First-principles data

vdW-DF2 run on ZrRuCoAl [F-43m] finished: density of states within about 0.2 eV of the Fermi energy = 0.155 states/eV per atom, mean Fermi velocity ⟨vF⟩ = 3.507 10⁵ m/s
SOGGA11 run on Ta₄W₅ [C2/m, #12], at the lattice parameters of V₄W₅ finished: density of states within about 0.2 eV of the Fermi energy = 0.425 states/eV per atom
HSE run on Cr₂PdB₂ [Immm, #71] (remark: not the ground state; doubtful) finished: density of states within about 0.2 eV of the Fermi energy = 0.343 states/eV per atom
mBEEF run on MgZrPd₂ [Cmmm, #65], under biaxial strain of +4.5% in the (100) plane, other dimensions fixed finished: density of states within about 0.2 eV of the Fermi energy = 0.640 states/eV per atom
rev-vdW-DF2 run on Hf₂TaSe₆ [R3̄, #148], biaxially strained by -0.8% in the (0001) plane finished: density of states within about 0.2 eV of the Fermi energy = 0.382 states/eV per atom, energy difference ΔE with respect to the unstrained lattice = 1.451 meV/atom, avg. in-plane stress (+ = tension) = -1.210 GPa
r2SCAN-L run on RhPt5 [P4/mmm], +4.5% biaxial strain in the (001) plane, other dimensions held finished: density of states within about 0.2 eV of the Fermi energy = 2.089 states/eV per atom
BEEF-vdW run on FeAg₈ [I4/mmm, #139] finished: density of states within about 0.2 eV of the Fermi energy = 0.655 states/eV per atom, spin polarization ratio near the Fermi energy = -58.96 %, max. atomic spin moment ms = 2.995 μ_B
HSE run on L12 UIn₃ (remark: not the ground state) finished: density of states within about 0.2 eV of the Fermi energy = 0.345 states/eV per atom, spin polarization ratio near the Fermi energy = -15.76 %, Voigt–Reuss–Hill shear modulus = 42.34 GPa, polycrystalline Young's modulus (Hill) = 104.8 GPa, C11 = 117.8 GPa, C12 = 41.19 GPa
r²SCAN run on Re₅Ni [P4/mmm, #123] finished: density of states within about 0.2 eV of the Fermi energy = 0.962 states/eV per atom
r²SCAN run on Ba₂IrCuAl₄ [Amm2, #38], biaxially strained by -2.4% in the (100) plane finished: density of states within about 0.2 eV of the Fermi energy = 0.474 states/eV per atom, energy difference ΔE with respect to the unstrained lattice = 9.765 meV/atom, avg. in-plane stress (+ = tension) = -2.687 GPa
rMS-RPBEl run on rock salt cadmium(II) telluride [Fm3̄m, #225], +1.6% strain along [001], no Poisson relaxation finished: density of states within about 0.2 eV of the Fermi energy = 0.466 states/eV per atom, mean Fermi velocity ⟨vF⟩ = 5.420 10⁵ m/s, energy difference ΔE with respect to the unstrained lattice = 1.299 meV/atom, uniaxial stress σ (positive in tension) = 1.181 GPa
r2SCAN+rVV10 run on L12 Ni3Fe [Pm-3m] finished: density of states within about 0.2 eV of the Fermi energy = 0.584 states/eV per atom, mean Fermi velocity ⟨vF⟩ = 3.921 10⁵ m/s, spin polarization ratio near the Fermi energy = -55.46 %, max. atomic spin moment ms = 3.200 μ_B [experimental value: ordered moment = 3 μB (for Fe, ordered alloy, approximate value, neutron scattering)]
HSE run on CaIrPd [Imma, #74], at the lattice parameters of CaIrNi (remark: doubtful: the k-mesh, or the interpolation on it, may be too coarse) finished: density of states within about 0.2 eV of the Fermi energy = 0.419 states/eV per atom
HSE run on uranium digermanide [Cmmm, #65] finished: density of states within about 0.2 eV of the Fermi energy = 0.449 states/eV per atom, spin polarization ratio near the Fermi energy = 3.85 %, max. atomic spin moment ms = 1.790 μ_B [experimental value: ordered moment = 1.4 μB (orthorhombic, for U, quoted from earlier experiment)]
DFT-LDA run on ordered TiGe₀.₄Si₀.₆ [P2/m, #10], at 4.5 GPa (remark: doubtful) finished: density of states within about 0.2 eV of the Fermi energy = 0.556 states/eV per atom
HSE run on La4PdAg3 [Pmm2], +1.5% biaxial strain in the (001) plane finished: density of states within about 0.2 eV of the Fermi energy = 0.734 states/eV per atom, energy difference ΔE with respect to the unstrained lattice = 2.008 meV/atom, avg. in-plane stress (+ = tension) = 0.756 GPa